{"compound": "Ni2B", "space_group": "I4/mcm, No. 140", "system": "+1% strain along [001], no Poisson relaxation", "method": "HSE06", "density of states within about 0.2 eV of the Fermi level [states/eV per atom]": 0.363}
{"compound": "HfGeO4", "space_group": "Cmmm, No. 65", "method": "WC", "calculated smallest direct gap [eV]": 1.490}
{"compound": "CoV", "space_group": "Pm-3m", "method": "LAK", "density of states within about 0.2 eV of the Fermi level [states/eV per atom]": 0.348, "mean Fermi velocity [10⁵ m/s]": 2.641, "spin polarisation near the Fermi level [%]": 75.85, "largest spin moment on one atom [μB]": 1.774}
{"compound": "Ge3PO4F3", "space_group": "P1, No. 1", "method": "HLE16", "calculated band gap [eV]": 5.3}
{"compound": "LiIn3As2S2", "space_group": "P-4m2, No. 115", "method": "PBEsol", "lowest optical phonon at the zone centre (negative if imaginary) [cm⁻¹]": 42.31}
{"compound": "BeMnTe2", "space_group": "I-42d, No. 122", "method": "HSE06", "remark": "not the ground state", "calculated band gap [eV]": 1.7}
{"compound": "C23H11F5O2S2", "space_group": "P-1, No. 2", "system": "at 0.5 GPa", "lab value": "C23H11F5O2S2 (P-1) at ambient pressure: volume = 11.21 Å³/atom (293 K, diffraction)", "method": "rVV10", "volume [Å³ per atom]": 10}
{"compound": "ScHf3C2Te2", "space_group": "P3m1, No. 156", "method": "PBEsol", "volume [Å³ per atom]": 17}